Q: What does DFT-PBE give for a (11-20) slab of Ca2N (space group R-3m, rhombohedral) (5.4 Å thick)?
A: The computed VBM–CBM gap is 0.00 eV.

Task: estimate the DFT (LDA) result for a (110) slab of SnSi3 (space group C2/m, monoclinic) (11.6 Å layer with hydrogen surface passivation).
Answer: computed VBM–CBM gap 1.07 eV

Q: What does WC give for Zn4Se2STe (space group Pmm2, orthorhombic)?
A: The computed VBM–CBM gap is 1.03 eV.

Task: estimate the DFT (LDA) result for a (010) slab of MgZnO2 (space group Pmc21, orthorhombic) (11.2 Å thick).
Answer: computed VBM–CBM gap 1.87 eV
Experiment gives Mg0.5Zn0.5O (alloy) a band gap of 4.5 eV (film, metastable solid solution).

Task: estimate the vdW-DF-C09 result for ZrTiO4 (space group P21).
Answer: computed VBM–CBM gap 2.57 eV
As measured, ZrTiO4 (alloy, Pbcn) has a band gap of 3.65 eV (diffuse reflectance at room temperature).

Q: What does DFT-PBEsol give for a (100) slab of In2Te5 (space group I4/m, tetragonal) (8.0 Å thick)?
A: The computed VBM–CBM gap is 1.22 eV.

Task: estimate the DFT-PBEsol result for a film with its surfaces parallel to the (100) planes of MgAg3 (~8 Å thick, outermost Mg replaced by Zn).
Answer: computed VBM–CBM gap 0.00 eV

Q: What does revTPSS give for a (10-10) slab of wurtzite AlN (8.1 Å thick)?
A: The computed VBM–CBM gap is 2.70 eV.
Experiment gives bulk AlN (2H, P63mc) a band gap of 6.2 eV (direct).

Q: What does DFT-PBE give for a (001) slab of wulfenite (PbMoO4) (15.4 Å thick)?
A: The computed VBM–CBM gap is 2.77 eV.

Q: What does DFT-r2SCAN give for GeSiO4 (space group I41md, tetragonal)?
A: The computed VBM–CBM gap is 4.02 eV.

Task: estimate the DFT-PBEsol result for TaNbW2O8 (space group Cmm2, orthorhombic).
Answer: computed VBM–CBM gap 0.00 eV

Q: What does DFT-PBE give for the (11-20) surface of HfZrCN (space group R3m) (6.5 Å film)?
A: The computed VBM–CBM gap is 0.00 eV.

Q: What does HSE06@PBE give for Ca3AsBr3 (space group Pm-3m, cubic)?
A: The computed VBM–CBM gap is 2.69 eV.

Task: estimate the DFT-PBEsol result for a (11-20) slab of WC-type VN (8.2 Å thick).
Answer: computed VBM–CBM gap 0.00 eV
In the lab, bulk VN (NaCl type, Fm-3m) shows a band gap of 0 eV (a metal, no gap).

Q: What does r2SCAN+D3(BJ) give for an ultrathin sheet of Hf3ZrS5Se3 (space group Pm, monoclinic) (layer count 2)?
A: The computed VBM–CBM gap is 1.01 eV.

Task: estimate the DFT-PBEsol result for InGa2AlSb2As2 (space group Cm).
Answer: computed VBM–CBM gap 0.00 eV

Task: estimate the DFT-PBEsol result for a (10-11) slab of alpha-Ga2O3 (6.2 Å thick).
Answer: computed VBM–CBM gap 2.79 eV
Experiment gives bulk Ga2O3 (α, corundum, R-3c) a band gap of 5.1 eV.

Task: estimate the DFT-PBEsol result for a film with its surfaces parallel to the (001) planes of ZrGeO4 (~11 Å thick, outermost O replaced by Se).
Answer: computed VBM–CBM gap 0.25 eV

Q: What does HSE06@PBE give for Nb2O5 (space group Cm)?
A: The computed VBM–CBM gap is 4.51 eV.
When Nb2O5 (amorphous) is measured, the band gap is 3.4 eV.

Task: estimate the HSE06@PBE result for the (010) surface of InGaAlAs3 (space group Imm2) (4.1 Å film).
Answer: computed VBM–CBM gap 2.06 eV

Q: What does DFT-r2SCAN give for AuIn2Sn2 (space group Fmm2, orthorhombic)?
A: The computed VBM–CBM gap is 0.00 eV.

Q: What does HSE06@PBE give for the (100) surface of BaTa2O6 (space group Pbam) (6.1 Å film)?
A: The computed VBM–CBM gap is 4.77 eV.
In experiments on bulk BaTa2O6 (orthorhombic), the band gap is 4.1 eV.

Q: What does DFT-PBEsol give for the (11-20) surface of theta-TaN (space group P-6m2) (5.8 Å film)?
A: The computed VBM–CBM gap is 0.00 eV.
As measured, bulk TaN (ε, hexagonal B35) has a band gap of 0 eV (a metal, no gap).

Task: estimate the DFT-PBE result for zinc-blende AlP (space group F-43m).
Answer: computed VBM–CBM gap 1.63 eV
Experimentally, it has a band gap of 2.43 eV (zinc blende, 298 K).

Task: estimate the DFT (LDA) result for a (010) slab of CrAlB3 (space group Cm, monoclinic) (8.8 Å thick) (remark: doubtful).
Answer: computed VBM–CBM gap 0.00 eV

Task: estimate the DFT (LDA) result for a film with its surfaces parallel to the (10-10) planes of NiCdSn2 (thickness: approx. 7 Å, indexing: ordered cell, substitution: Ge for outermost Sn).
Answer: computed VBM–CBM gap 0.00 eV

Q: What does HSE06@PBE give for the (10-11) surface of PbSb2O6-type SrSb2O6 (space group P-31m) (3.5 Å film)?
A: The computed VBM–CBM gap is 3.60 eV.
As measured, bulk SrSb2O6 (P-31m) has a band gap of 5.0 eV (powder, optical).

Q: What does HSE06@PBE give for ZrSnS4 (space group Imma) (remark: doubtful: the step to a band edge, which was taken from another method's bands, may not hold here)?
A: The computed VBM–CBM gap is 1.18 eV.

Task: estimate the HSE06@PBE result for the (100) surface of NaLiAsPN4 (space group I-4) (12.4 Å film).
Answer: computed VBM–CBM gap 2.25 eV

Q: What does DFT-PBE give for MnPtNi6 (space group P4/mmm, tetragonal)?
A: The computed VBM–CBM gap is 0.00 eV.

Q: What does DFT-HSE06 give for a (100) slab of GeSc2Te4 (space group I-4m2, tetragonal) (8.9 Å thick)?
A: The computed VBM–CBM gap is 1.17 eV.

Task: estimate the HSE06@PBE result for an ultrathin sheet of Sb2SeTe2 (space group R3m, rhombohedral) (1 layer thick).
Answer: computed VBM–CBM gap 1.18 eV
In the lab, bulk Sb2SeTe2 (R-3m) shows a band gap of 0.34 eV (296 K, optical transmission).